First-principles data

hybrid DFT (HSE06) gives Nb2MoO8 (C2/m) (on the lattice of V2MoO8) a theoretical band-gap energy of 0.82 eV.
DFT (r2SCAN) gives HfCdMg2 (#123) (at the lattice parameters of TiCdMg2) a theoretical band-gap energy of 0.00 eV.
rev-vdW-DF2 predicts that F (#69) has a theoretical band-gap energy of 2.05 eV.
hybrid DFT (HSE06) predicts that CaNiF6 (R-3) (+2.4% biaxial strain in the (11-20) plane) has a theoretical band-gap energy of 4.29 eV.
HSE06+D3(BJ) predicts that ordered TiSe1.25S0.75 (#6) has a theoretical band-gap energy of 0.00 eV.
hybrid DFT (HSE06) predicts that PuGa2 (#191) (remark: doubtful: it relaxed to a cell whose proportions differ from the given one's by over 8%) has a theoretical band-gap energy of 0.00 eV.
DFT (PBEsol) gives SrSnO3 (#74) a theoretical band-gap energy of 1.86 eV. In the lab, SrSnO3 (Pnma) shows a band gap of 3.88 eV (powder, optical absorption edge).
TASK gives Pt7In (Fm-3m) a theoretical band-gap energy of 0.00 eV.
MS2 predicts that Mn2Ga3 (#164) (under biaxial strain of -3.6% in the (0001) plane) has a theoretical band-gap energy of 0.00 eV.
hybrid DFT (HSE06) predicts that SrK6F8 (R-3) has a theoretical band-gap energy of 7.49 eV.
LDA (VWN) gives Ti2WGe2 (#127) a theoretical band-gap energy of 0.00 eV.
HSE06+D3 predicts that Li2TiCl6 (P-31m) (on the lattice of Li2TiBr6) has a theoretical band-gap energy of 3.63 eV.
DFT (PBEsol) predicts that Hf3Ti3GeSi2 (#189) has a theoretical band-gap energy of 0.00 eV.
hybrid DFT (HSE06) gives Pb7S6Te (R-3m) a theoretical band-gap energy of 0.88 eV.
hybrid DFT (HSE06) predicts that TiVO4 (#26) (remark: doubtful) has a theoretical band-gap energy of 2.67 eV.
r2SCAN+D3(BJ) predicts that C6H6F8O6 (C2/c) (at 2 GPa) has a theoretical band-gap energy of 5.19 eV.
evGW@r2SCAN gives C2H4N2S2 (#14) (at 1 GPa) a theoretical band-gap energy of 4.56 eV.
hybrid DFT (HSE06) gives BaSrCa2Te8 (#89) a theoretical band-gap energy of 0.86 eV.
r2SCAN+rVV10 predicts that Au3Ag4Ni2In3 (P3m1) has a theoretical band-gap energy of 0.00 eV.
WC predicts that Co2PtNi3 (P3m1) has a theoretical band-gap energy of 0.00 eV.
r2SCAN0 gives CuNbO3 (#148) a theoretical band-gap energy of 3.22 eV. In the lab, CuNbO3 (monoclinic, C2/m) shows a band gap of 2.0 eV.
hybrid DFT (HSE06) gives MgPt2Al (#123) (-0.5% strain applied along the [001] axis) a theoretical band-gap energy of 0.00 eV.
hybrid DFT (HSE06) predicts that BaSr2Ti3O9 (P4/mmm) (+1% biaxial strain in the (100) plane) has a theoretical band-gap energy of 3.13 eV.
sX-LDA gives Pb4SnSe3Te2 (#107) (ε_biax = +2% in the (001) plane, all other strains zero) a theoretical band-gap energy of 0.63 eV.
LAK gives In3Al2P4As (R3m) a theoretical band-gap energy of 1.66 eV.
TPSS predicts that MgZn2Se3 (#164) has a theoretical band-gap energy of 0.00 eV.
LAK gives ordered LaAs0.8Sb0.2 (#139) a theoretical band-gap energy of 0.00 eV.
evGW0@PBEsol gives ordered W0.75Mo0.25O3 (#107) a theoretical band-gap energy of 1.38 eV.
r2SCAN-L gives Pd3TeSSe4 (#156) (under biaxial strain of +1% in the (0001) plane) a theoretical band-gap energy of 0.00 eV.
r2SCANh gives Be3Zn3S4Te2 (#156) (under biaxial strain of -0.75% in the (0001) plane) a theoretical band-gap energy of 2.42 eV.
DFT (PBEsol) predicts that TiNiCu4Al2 (#47) (ε_biax = +2% in the (010) plane, all other strains zero) has a theoretical band-gap energy of 0.00 eV.
DD-RSH-CAM predicts that CaSnBr4 (#12) has a theoretical band-gap energy of 4.07 eV.